Calculations on a sheet of Si3C5 (-1.6% biaxial strain in its plane) with DFT-PBE yield an energy relative to the unstrained structure of 9.349 meV per atom and a mean in-plane 2D stress (positive = tensile) of -4.863 N/m.
With optB88-vdW, we obtain for WHfSe4 [P-6m2, No. 187] (remark: without LO-TO splitting) a top zone-centre optical mode of 272 cm^-1.
With MACE-MPA-0 (machine-learned potential), we obtain for Heusler Co2MnGa [Fm-3m] (+1.5% uniaxial strain along [110]) an energy relative to the unstrained structure of 2.024 meV per atom and a σ (uniaxial, tension positive) of 3.669 GPa.
With mBJ, we obtain for rhombohedral perovskite KNbO3 (remark: doubtful) a reciprocal of the direction-averaged inverse hole effective mass of 1.882 mₑ.
With DFT-PBEsol, we obtain for Au3CuSn4 [C2/m, No. 12] (+2% biaxial strain in the (001) plane) a calculated Eg of 0.0 eV.
With DFT-PBEsol, we obtain for Hf3TiO8 [P-4m2] a volume per atom of 11 Å3/atom.
With PET-MAD-S 1.6 (machine-learned potential), we obtain for ScTaP2 [P63/mmc, No. 194] a volume per atom of 17 Å3/atom.
Calculations on MgZnTe2 [R-3m, No. 166] with DFT (r2SCAN) yield a mass per unit volume of 5.729 g/cm3, an average nearest-neighbor distance of 2.905 Å, a lattice constant a of 4.126 Å and a mean distance between the magnesium site and the 6 closest atoms of 2.963 Å.
Calculations on GaAlAs2 [P3m1, No. 156] (at 2 GPa) with DFT-PBE yield a me* of 0.07 mₑ.
Calculations on GeHf2N4 [Pm, No. 6] with SevenNet-0 (machine-learned potential) yield a ΔHf of -1.0 eV per atom.
With DFT-PBE, we obtain for Cs2TiCl6 [Fm-3m] (remark: doubtful) a me* of 3.35 mₑ.
With DFT (r2SCAN), we obtain for a sheet of GaTeCl an ionization potential (IP) of 6.9 eV.
With DFT-PBE, we obtain for CeRhIn5 [P4/mmm] a calculated Eg of 0.0 eV. As measured, CeRhIn5 (P4/mmm) has a band gap of 0 eV (a metal, no gap).
Calculations on a sheet of PtSe2 with hybrid DFT (HSE06) yield an ionization potential (IP) of 6.2 eV.
Calculations on L10 NiCu with DFT-PBE yield an in-plane ρ0 × λ (⊥ c) of 6.031 10⁻¹⁶ Ω m², a ρ0λ along c of 9.193 10⁻¹⁶ Ω m², a polycrystalline Poisson's ratio ν (Hill average) of 0.335, an aggregate compressional wave velocity VP of 5.301 km/s, a transverse wave speed cT in a polycrystalline solid of 2.639 km/s and a Debye temperature ΘD from the average sound velocity of 392.2 K.
With LDA (VWN), we obtain for WMoN2 [Pmm2, No. 25] a DOS near EF (about ±0.2 eV) of 0.531 states/eV per atom.
With optB86b-vdW, we obtain for PtNi2 [Immm] (-3% uniaxial strain along [100]) a DOS near EF (about ±0.2 eV) of 1.534 states/eV per atom, an avg. Fermi velocity vF of 2.676 10⁵ m/s, a DOS spin polarization near EF of -66.62 % and a max. atomic spin moment ms of 0.660 μB.
With DFT (r2SCAN), we obtain for a sheet of VReSe2S2 (+0.5% uniaxial strain in its plane, at right angles to a shortest lattice vector) a calculated Eg of 1.1 eV.
Calculations on TaTiRu2 [P4/mmm, No. 123] with DFT (LDA) yield a volume per atom of 14 Å3/atom.
Calculations on wurtzite GaAs [P63mc, No. 186] (-2.25% uniaxial strain along [11-20], other dimensions held) with DFT (r2SCAN) yield a me* of 0.06 mₑ. As measured, unstrained GaAs (zinc blende, F-43m) has an electron mass of 0.067 m_e (literature value).
With DFT-PBE, we obtain for CdHgSe2 [P-4m2, No. 115] a volume per atom of 30 Å3/atom.
Calculations on Mn4P [Pm-3m, No. 221] with PET-OMat-S (machine-learned potential) (remark: not the ground state) yield an incompressibility of 53 GPa.
Calculations on PtCoNi2B2 [Fmm2, No. 42] (on the lattice of FeCoNi2B2) with DFT (LDA) yield a net spin moment of 0.1 μ_B/atom.
Calculations on Al3Ge [P63/mmc, No. 194] with DFT-PBEsol (remark: doubtful: it includes the strain energy of another functional's geometry) yield a ΔHf of 0.1 eV per atom.
Calculations on wolframite-type ScTaO4 [P2/c, No. 13] (+3% uniaxial strain along [001], other dimensions held) with DFT (r2SCAN) yield an average nearest-neighbor distance of 1.974 Å, a shortest bond length from O to its first coordination sphere of 1.906 Å and a distance from O to its farthest first-shell neighbor of 2.179 Å.
Calculations on stannite Cu2MnSnSe4 [I-42m] (on the lattice of Cu2HgSnSe4) with DFT (LDA) yield a DOS near EF (about ±0.2 eV) of 0.219 states/eV per atom, a DOS spin polarization near EF of 9.69 % and a max. atomic spin moment ms of 4.351 μB.
With PET-OMAD-S (machine-learned potential), we obtain for LaScSn [I4/mmm] a second-order elastic constant C11 of 114.4 GPa, a second-order elastic constant C12 of 7.57 GPa, a second-order elastic constant C13 of 43.67 GPa, a second-order elastic constant C33 of 93.78 GPa and a second-order elastic constant C44 of -0.44 GPa.
Calculations on SrCaRu2O6 [I-42m, No. 121] (+3% biaxial strain in the (100) plane) with DFT-PBE yield a volume per atom of 12 Å3/atom.
With MACE-MPA-0 (machine-learned potential), we obtain for Fe3Co2Pt [P4/mmm, No. 123] (-2.25% biaxial strain in the (001) plane) a volume per atom of 12 Å3/atom.
With DFT-PBE, we obtain for AgSi3 [P-6m2] (remark: doubtful) a DOS near EF (about ±0.2 eV) of 0.387 states/eV per atom and an avg. Fermi velocity vF of 9.662 10⁵ m/s.
With DFT (LDA), we obtain for WGeSi [Cm] (remark: doubtful: it includes the strain energy of another functional's geometry) a ΔHf of -0.2 eV per atom.
Calculations on SiGe5 [I-4m2, No. 119] (at 4.5 GPa) with DFT-PBEsol yield a lattice constant a of 3.925 Å, a unit cell dimension c of 16.56 Å, a mass per unit volume of 5.093 g/cm3, an average nearest-neighbor distance of 2.392 Å, a shortest bond length from Ge to its first coordination sphere of 2.376 Å and a distance from Ge to its farthest first-shell neighbor of 2.413 Å.